pseudo-hollandite TlCr5Se8; PBE0; lattice parameter a 18.969 angstrom; b-axis lattice constant 3.665 angstrom; unit-cell edge length c 9.122 angstrom; β 105.54 °; vs experimental value: a = 18.699, b = 3.594, c = 8.942 Å (diffraction, on the paper's own axes)
Cs2MgGe3Se8 (space group No. 19); SCAN; formation energy -0.82 eV atom⁻¹
CdMoTeO6 (space group No. 113); PBEsol; volume per atom 13.9 Å³ per atom; vs experimental value: volume = 14.07 Å³/atom (293 K, diffraction)
L12 TaRh3; optB88-vdW; volume per atom 14.7 Å³ per atom; vs experimental value: volume = 14.38 Å³/atom (diffraction)
CoF2 (space group No. 136); r2SCANh; Co spin moment 2.63 Bohr magnetons; vs experimental value: ordered moment = 2.57 μB (rutile, powder, for Co, neutron diffraction)
B1 ZrN; optB88-vdW; elastic stiffness c33 542 GPa; elastic stiffness c44 116 GPa; elastic stiffness c66 116 GPa; vs experimental value: C44 = 138 GPa (rock salt)
CeMoO4Cl (space group Pc); PBE0 (remark: in its own antiferromagnetic order); net spin moment 0.00 μB per atom
NaBa2Cu3S5 (space group No. 12); r2SCANh; calculated bandgap energy 1.37 eV
Ta2AlC MAX phase; vdW-DF2 (remark: the same as without the splitting, since it is a metal in vdW-DF2); highest zone-center phonon frequency with LO-TO splitting 603 cm-1
tellurobismuthite (Bi2Te3); HSEsol; bulk modulus K 29 GPa; vs experimental value: bulk modulus = 32.5 GPa (alpha, rhombohedral tetradymite)
Ba2GdNbO6 (space group No. 87); HSE06; volume per atom 15.3 Å³ per atom; vs experimental value: volume = 15.33 Å³/atom (diffraction)
distorted-rutile NbO2 (space group No. 88); BLYP; bulk modulus K 198 GPa; vs experimental value: bulk modulus = 234.55 GPa (tetragonal, 298 K, isothermal, Hill average from single-crystal constants, ultrasonic pulse)
rutile ZnF2; revPBE+D3; elastic stiffness c33 175 GPa; elastic stiffness c44 32.8 GPa; elastic stiffness c66 77.1 GPa; vs experimental value: C33 = 192.2 GPa, C44 = 39.5 GPa, C66 = 80.7 GPa
α-SnSe; r2SCANh; formation energy -0.45 eV atom⁻¹; vs experimental value: formation enthalpy = -88.7 kJ/mol (298.15 K)
Ba4Ru3O10 (space group Cmce); optB88-vdW; elastic stiffness c33 160 GPa; elastic stiffness c44 49.2 GPa; elastic stiffness c66 41.8 GPa
rhombohedral BiI3, on the r2SCAN+rVV10 structure; CAM-B3LYP; calculated bandgap energy 5.50 eV; vs experimental value: optical gap = 2.06 eV (the lowest bright exciton, at 50 K, by optical reflectance, on a single crystal)
wolframite-type MgWO4 (space group P2/c); AM05 (remark: without LO-TO splitting); top zone-centre optical mode 904 cm-1; vs experimental value: highest zone-centre phonon = 916.8 cm⁻¹ (wolframite, single crystal, Raman scattering)
KBaB5O9 (space group No. 14), on the r2SCAN structure; LC-ωPBE; calculated bandgap energy 12.40 eV
pyrophanite (MnTiO3) (space group No. 148), on the r2SCAN+U structure; G0W0 from HSE06; calculated bandgap energy 4.19 eV
K2AgVS4 (space group No. 70); PBE+D3; lattice parameter a 5.735 angstrom; b-axis lattice constant 12.731 angstrom; unit-cell edge length c 21.846 angstrom; vs experimental value: a = 5.807, b = 12.939, c = 22.296 Å (diffraction, on the paper's own axes)
InSb2S4Cl (space group No. 12); r2SCAN0; lattice parameter a 20.335 angstrom; b-axis lattice constant 3.831 angstrom; unit-cell edge length c 11.824 angstrom; β 119.13 °; vs experimental value: a = 19.877, b = 3.852, c = 11.484 Å (293 K, X-ray diffraction, on the paper's own axes)
NaSb (space group No. 14); r2SCAN+D4; formation energy -0.43 eV atom⁻¹; vs experimental value: formation enthalpy = -15.8 kcal/mol (monoclinic, 298 K)
half-Heusler HfCoSb (space group No. 216); LAK; calculated bandgap energy 1.40 eV
Cs2HfF6 (space group P-3m1); HSE06, corrected for spin-orbit coupling; formation energy -3.58 eV atom⁻¹
LaPdBi (space group F-43m); vdW-DF2; aggregate shear modulus 23.3 GPa; isotropic Young's modulus 61.6 GPa; aggregate Poisson's ratio 0.320; elastic stiffness c11 92.0 GPa; elastic stiffness c12 39.5 GPa; elastic stiffness c13 39.5 GPa; vs experimental value: Young's modulus = 83 GPa (half-Heusler, polycrystal, spark plasma sintered, PEM)
cubic Laves phase HoRh2; SCAN; volume per atom 17.0 Å³ per atom; vs experimental value: volume = 17.06 Å³/atom (diffraction)
perovskite EuMnO3; revPBE+D3; elastic stiffness c33 256 GPa; elastic stiffness c44 88.5 GPa; elastic stiffness c66 93.3 GPa
matlockite-type BaClF (space group No. 129); B3LYP; elastic stiffness c33 57.5 GPa; elastic stiffness c44 18.5 GPa; elastic stiffness c66 20.3 GPa; vs experimental value: C33 = 65.6 GPa (sound velocities), C44 = 20.4 GPa (sound velocities), C66 = 23.8 GPa (sound velocities)
ferroelectric NaNO2; vdW-DF-cx, Reuss's bound, as under hydrostatic pressure; bulk modulus K 23 GPa; vs experimental value: bulk modulus = 21.9 GPa (single crystal, X-ray diffraction in a diamond anvil cell)
Co3Al2Si3O12 (space group No. 230); rev-vdW-DF2; formation energy -2.29 eV atom⁻¹
rhombohedral CsGeBr3; HSE06; formation energy -1.20 eV atom⁻¹
Bi2CdS4 (space group No. 12); revPBE+D3; calculated minimum direct band gap 1.38 eV